Formula & Symmetry & System & experiment & Method & Result \\
\hline
Li$_2$NpO$_6$Pd & R3 & - & - & r2SCAN shifted to the HSE06 gap & long-wavelength limit of the optical refractive index n$_∞$ 2.54; ε$_∞$ 6.46; RI at 589 nm 2.72; long-wavelength refractive-index anisotropy 0.037; double refraction for 589 nm light 0.032; direct optical absorption onset E$_{onset}$ at 1 μm⁻¹ 3.03 eV \\
Hg$_2$Li$_3$Mg & P-3m1 & - & - & r2SCAN & unscreened free-carrier plasma energy ħω_p 6.39 eV; unscreened plasma energy (minimum over polarisation directions) 5.29 eV; lowest-energy plasmon 7.60 eV; LSPR quality factor −ε′/ε″ (λ = 633 nm) 1.3; solar absorptance at zero transmittance 21 %; visible light transmittance of a 10 nm film 27 % \\
GdO$_{12}$Y$_7$ & I2$_1$2$_1$2$_1$ & - & - & r2SCAN & m$_h$* along c 4.0 m0; hole mass along the b-axis 7.5 m0; hole effective mass along [100] 12 m0 \\
Ca3AgGa2 & Cmmm & - & - & r2SCAN & per-atom electron population of the occupied Ag(4d) states 9.9; centroid of the occupied Ag 4d PDOS (E$_F$ = 0) -4.93 eV; per-atom electron population of the occupied Ga(4s) states 1.6; centroid of the occupied Ga 4s PDOS (E$_F$ = 0) -5.82 eV; per-atom electron population of the occupied Ga(4p) states 2.9; centroid of the occupied Ga 4p PDOS (E$_F$ = 0) -1.43 eV \\
GaPd$_2$Pt & Fmmm & - & - & r2SCAN & unscreened free-carrier plasma energy ħω_p 4.17 eV; unscreened plasma energy (minimum over polarisation directions) 4.11 eV; solar absorptance at zero transmittance 39 %; visible light transmittance of a 10 nm film 17 %; hyperbolic bandwidth 0.00 eV; average interband ε₂ between 800 and 2500 nm 36 \\
FeSc7Cl12 & R-3 & - & - & r2SCAN & m$_e$* 15.00 m0 \\
Cu$_2$GeNb$_2$Si & P4mm & - & - & r2SCAN & modulus of the germanium nuclear quadrupole coupling e²Qq/h 7.45 MHz; highest zero-field quadrupole resonance frequency of the Ge nuclei 1.24 MHz; electric field gradient V$_{zz}$ at Si 0.08 ×10²¹ V/m²; quadrupole asymmetry parameter for silicon 0.00 \\
Ba2As2Te5 & P21 & - & - & r2SCAN+rVV10 & valence-band separation E$_{v1}$ − E$_{v2}$ 0.00 eV \\
AgBa$_2$BiO$_6$ & Fm-3m & - & - & r2SCAN & Drude plasma energy ħΩ_p 3.12 eV; Fermi velocity v$_F$ (rms) 4.82 ×10⁵ m/s; bulk resistivity × electron mean free path 27.3 ×10⁻¹⁶ Ω m² \\
CrO$_8$PaSb$_2$ & Cmmm & - & - & r2SCAN+U & Fermi-level density of states 0.089 per eV per atom \\
CaIn$_2$Ni$_4$Y & Pmm2 & - & - & r2SCAN & per-atom electron population of the occupied In(5p) states 2.5; centroid of the occupied In 5p PDOS (E$_F$ = 0) -2.61 eV \\
Ti2CrSi6 & C222 & - & - & r2SCAN & stiffness coefficient c$_{11}$ 356 GPa; stiffness coefficient c$_{12}$ 69.2 GPa; stiffness coefficient c$_{13}$ 57.8 GPa; stiffness coefficient c$_{22}$ 332 GPa; stiffness coefficient c$_{23}$ 61.7 GPa; stiffness coefficient c$_{33}$ 444 GPa \\
Na3LiWO5 & P-1 & - & - & r2SCAN & hole effective mass at 2° from the b axis 1.8 m0; hole eff. mass (3° from bc-plane normal) 13 m0 \\
monoclinic CeCl2F & C2/c & - & - & r2SCAN+U & electron effective mass along a 44 m0 \\
MnPd$_6$Zn$_3$ & P2$_1$/m & - & - & r2SCAN & E$_{form}$ -0.5 eV per atom \\
Ge$_2$Na$_2$O$_7$Sn$_2$ & P-3 & - & - & r2SCAN+SOC & spin-splitting energy ΔE (VB) 0.00 meV; valence-band spin-splitting coefficient α 0.00 eV Å; conduction-band spin splitting 0.00 meV; conduction-band spin-splitting coefficient α 0.00 eV Å \\
Ta2RuPd6 & C2/m & - & - & r2SCAN & Ta 5d contribution to N(E$_F$) in states per eV per Ta atom 0.86; Ru 4d contribution to N(E$_F$) in states per eV per Ru atom 1.22; Pd 4d contribution to N(E$_F$) in states per eV per Pd atom 0.37 \\
C$_7$H$_6$Cl$_3$NO$_3$ & P2$_1$2$_1$2$_1$ & - & - & r2SCAN+rVV10 & atomic volume 11 Å3/atom \\
MnNi2Pd6 & C2/m & - & - & r2SCAN & modulus of the nickel nuclear quadrupole coupling e²Qq/h 10.0 MHz; highest zero-field quadrupole resonance frequency of the Ni nuclei 5.03 MHz \\
Ag$_3$F$_7$Ni & C2/m & - & - & r2SCAN+U & electric field gradient V$_{zz}$ at Ni 2.11 ×10²¹ V/m²; quadrupole asymmetry parameter for nickel 0.17; modulus of the nickel nuclear quadrupole coupling e²Qq/h 8.28 MHz; highest zero-field quadrupole resonance frequency of the Ni nuclei 4.16 MHz \\
AcMo$_2$O$_8$Rb & P4/nnc & - & - & r2SCAN & Bader volume averaged over Rb sites 27.1 Å3; Bader volume averaged over Ac sites 21.3 Å3; Bader volume averaged over Mo sites 10.9 Å3; Bader volume averaged over O sites 17.0 Å3 \\
FeGaO$_4$Zn & Imma & - & - & r2SCAN+U & rate of change of the band gap with pressure -7.8 meV/GPa; theoretical band-gap deformation potential dE_g/d ln V 1.49 eV; theoretical direct-gap volume deformation potential a$_V$ 1.47 eV; relative change in magnetic moment per unit volumetric strain, (dM/M)/(dV/V) 0.02; bulk modulus B 190 GPa \\
CeRuH$_5$ & Immm & - & - & r2SCAN & Ce 5d contribution to N(E$_F$) in states per eV per Ce atom 0.036; Ce 4f contribution to N(E$_F$) in states per eV per Ce atom 2.95; Ru 4d contribution to N(E$_F$) in states per eV per Ru atom 0.32; H 1s contribution to N(E$_F$) in states per eV per H atom 0.007 \\
CuGa$_2$Ru & P4/mmm & - & - & r2SCAN & unscreened free-carrier plasma energy ħω_p 5.25 eV; unscreened plasma energy (minimum over polarisation directions) 4.49 eV; lowest-energy plasmon 18.06 eV; LSPR quality factor −ε′/ε″ (λ = 633 nm) 0.06; solar absorptance at zero transmittance 46 %; visible light transmittance of a 10 nm film 29 % \\
AuMg$_2$ & P-62m & - & AuMg2 (Pnma): volume 18.99 Å³/atom (diffraction) & r2SCAN & atomic volume 20 Å3/atom \\
Mo$_2$O$_6$Ta & P4$_2$nm & - & - & GW (G₀W₀@HSE06) & theoretical minimum direct band gap 1.31 eV; theoretical band gap including spin-orbit coupling 1.11 eV; spectral weight of the quasiparticle peak at the VBM 0.74; quasi-particle pole strength at the conduction band bottom 0.74 \\
O$_{10}$Si$_3$SrY$_2$ & P2$_1$/m & - & - & r2SCAN & average Bader charge of Sr 1.69 e; average Bader charge of Y 2.30 e; average Bader charge of Si 3.32 e; average Bader charge of O -1.63 e \\
Ge$_2$Na$_4$Te$_5$ & P-1 & - & - & r2SCAN+rVV10 & stiffness coefficient c$_{11}$ 31.1 GPa; stiffness coefficient c$_{12}$ 12.7 GPa; stiffness coefficient c$_{13}$ 11.5 GPa; stiffness coefficient c$_{22}$ 40.3 GPa; stiffness coefficient c$_{23}$ 11.2 GPa; stiffness coefficient c$_{33}$ 39.5 GPa \\
Cs2Bi2Al2O7 & P-3m1 & - & - & r2SCAN & theoretical band gap 3.8 eV \\
Ag$_2$O$_6$SbTa & Fm-3m & 121Sb Mössbauer effect & - & r2SCAN & antimony isomer shift referenced to InSb 9.53 mm/s; e²qQ for Sb 0.00 mm/s \\
Au$_2$Te$_2$Y$_7$ & Imm2 & - & - & r2SCAN & net spin magnetisation including spin-orbit coupling 1.99 μB per formula unit \\
AlF$_5$V & Immm & - & - & r2SCAN+U & electron effective mass along a 2.8 m0 \\